Computed values

| crystal | space group | system | functional | remark | result | experimental value |
|---|---|---|---|---|---|---|
| Pd5AuSn3 | P63/mcm | - | DFT-PBEsol | - | heat of formation -0.50 eV atom⁻¹ | - |
| La3Au2 | R-3c | - | DFT-r2SCAN | - | electronic DOS in a window of about ±0.2 eV centered on the Fermi energy 1.100 states/eV per atom; relative energy vs. the I4/mmm polymorph 43.95 meV atom⁻¹ | - |
| tetragonal CuGa2AsS2 | I-4m2 | - | SCAN | - | calculated minimum vertical band gap 0.328 eV | - |
| β-chromic phosphate | - | ↑↓↑↓ spin stacking of (010) planes | optB88-vdW | - | maximum local spin moment 2.753 μB | CrPO4 (β, CrVO4 type, Cmcm): ordered moment 2.5 μB (for Cr, neutron diffraction) |
| orthorhombic Na4C4P3N | Amm2 | - | DFT (LDA) | doubtful: it includes the strain energy of another functional's geometry | energy difference ΔE with respect to the Fmm2 ordered configuration -4.388 meV atom⁻¹ | - |
| Mn2IrRh2PtAl2 | P-4m2 | P-4m2 order with 33% unlike pairs | DFT-PBEsol | - | magnetization M 1.11 μ_B/atom | - |
| MgLaNi4 | F-43m | -1.5% biaxial strain in the (001) plane | PET-OMAD-S (machine-learned potential) | - | V/N 14.3 Å³ per atom | - |
| VCoNiSi3 | R3m | +2.25% uniaxial strain along [1-100], other dimensions held | DFT-PBEsol | doubtful: differences from other cells or methods may come from unequal k-meshes, smearings or other settings | reflectivity at 589 nm 51.68 %; optical constant n at 589 nm 4.559; extinction coefficient κ (λ = 589 nm) 2.615 | - |
| rhombohedral Cd2Sc3AlO8 | R-3m | - | SevenNet-l3i5 (machine-learned potential) | - | V/N 12.7 Å³ per atom | - |
| rhombohedral AsSb2Se4 | R-3m | - | r2SCAN+rVV10 | - | heat of formation -0.11 eV atom⁻¹ | - |
| Co2PdNi3 | P2/m | - | DFT-PBEsol | - | V/N 11.2 Å³ per atom | - |
| rhombohedral Ta6Al7 | R-3m | - | PET-OMat-S (machine-learned potential) | - | heat of formation -0.25 eV atom⁻¹ | - |
| tetragonal Li2MnSiSe4 | I-42m | - | r2SCANh | - | magnetization M 0.62 μ_B/atom | - |
| tetragonal K2CaH4 | I4/mmm | - | MS-B86bl | - | heat of formation -0.33 eV atom⁻¹ | - |
| monoclinic LiScTaCoCu2Al3 | Pm | - | DFT-r2SCAN | - | ⟨d⟩ from the Ta site to its 11 NNs 2.823 Å | - |
| Ga2Al4P5As | P3m1 | -4.5% biaxial strain in the (0001) plane | r2SCAN+D3(BJ) | - | V/N 19.3 Å³ per atom | - |
| B3AlSb3As | Pmm2 | - | DFT-r2SCAN | - | B0 93 GPa | - |
| rhombohedral Lu2CCl2 | R-3m | pressure: 2 GPa | rev-vdW-DF2 | doubtful | CBM effective mass 0.44 m₀ | - |
| orthorhombic AlGaS3 | Pmm2 | - | DFT-HSE06 | - | calculated minimum vertical band gap 2.870 eV; directionally averaged hole effective mass (harmonic mean) 1.027 m₀ | - |
| rhombohedral Fe2Sb3 | R-3c | - | DFT-PBEsol | - | electronic DOS in a window of about ±0.2 eV centered on the Fermi energy 0.745 states/eV per atom; spin polarization ratio near the Fermi energy -24.95 %; maximum local spin moment 0.516 μB; MAE (positive for easy axis) 0.043 meV atom⁻¹; K_MCA (> 0 for an easy axis) 0.367 MJ/m³; μ_orb of the most magnetic element 0.027 μB | - |
| monoclinic In3Ga2NAs4 | Cm | - | DFT-PBEsol | - | V/N 22.9 Å³ per atom | - |
| hexagonal LaGa2 | P6/mmm | +2% uniaxial deformation along [1-100] | DFT-PBEsol | - | V/N 23.3 Å³ per atom | unstrained LaGa2 (P6/mmm): volume 23.72 Å³/atom (293 K, diffraction) |
| tetragonal Yb4Sb2O | I4/mmm | using the Yb4As2O cell parameters | r2SCAN+D4 | 4f levels left out | directionally averaged hole effective mass (harmonic mean) 0.272 m₀; median energy of optical transitions 3.889 eV | - |
| Ni2AuCuSn4 | P-3m1 | - | DFT-PBEsol | - | heat of formation -0.24 eV atom⁻¹ | - |
| Pb2CaNAs | P4/mmm | - | DFT-r2SCAN | - | theoretical density 7.677 g/cc; mean nearest-neighbour distance 2.630 Å; a-axis length 4.986 Å; c-axis lattice parameter 4.729 Å; ⟨d⟩ from the Pb site to its 2 NNs 2.493 Å | - |
| tetragonal AuInGeSe4 | I-4 | - | DFT (LDA) | doubtful: it includes the strain energy of another functional's geometry | heat of formation -0.25 eV atom⁻¹ | - |
| A15 V3Au | Pm-3n | - | HSE03 | - | Hill-averaged Poisson ratio 0.297; polycrystalline longitudinal sound velocity 5.803 km s⁻¹; transverse sound velocity vt of the polycrystalline aggregate 3.116 km s⁻¹; Debye temperature from elastic wave velocities 429.3 K | - |
| rhombohedral La2CoCrO6 | R-3 | - | DFT-PBEsol | - | calculated electronic band gap 0.17 eV | - |
| orthorhombic MgCd2SnSe4 | Imm2 | - | vdW-DF | - | V/N 32.7 Å³ per atom | - |
| hexagonal niobium diboride | - | applied [1-100]–[11-20] shear of +6.75% | DFT-r2SCAN | - | mean nearest-neighbour distance 1.960 Å; minimum first-shell distance around B 1.737 Å; distance from boron to the furthest atom in its first coordination sphere 1.853 Å | - |
| rhombohedral Ga3N2P | R3 | - | HSE06+D3(BJ) | - | calculated electronic band gap 1.12 eV | - |
| Hg3Bi2S2Cl8 | C2/m | +1.6% biaxial strain in the (100) plane, other dimensions held | DFT (LDA) | - | CBM effective mass 1.18 m₀ | - |